Calculated properties

HgCdSSe (P63mc); HSE06; calculated smallest direct gap 0.737 eV
In2GaP3 (I-4m2), -2.25% biaxial strain in the (001) plane; LDA; calculated smallest direct gap 0.847 eV
MgBeZn2O4 (I-42m); r2SCAN+D3(BJ); calculated smallest direct gap 2.774 eV
hexagonal AlAsHNa (P6₃mc), +2% strain along [112̄0], no Poisson relaxation; HSE06; calculated smallest direct gap 3.183 eV
rhombohedral Ga₂SeTe (R3m); TASK; calculated smallest direct gap 1.734 eV; vs experiment: GaTe0.5Se0.5 (alloy, monoclinic, C2/m): band gap = 1.8 eV (nanostructure, photoluminescence)
orthorhombic Be₂N₃P (Cmc2₁); GW (G₀W₀@r2SCAN); calculated smallest direct gap 7.062 eV
hexagonal silver copper gallium oxide (AgCuGa₂O₄) (P6̄m2), at a pressure of 1.5 GPa; r2SCAN+D3(BJ); calculated smallest direct gap 1.534 eV
tetragonal lithium thallium gallium sulfide (Li₂TlGaS₄) (I4̄); evGW0@r2SCAN; calculated smallest direct gap 3.429 eV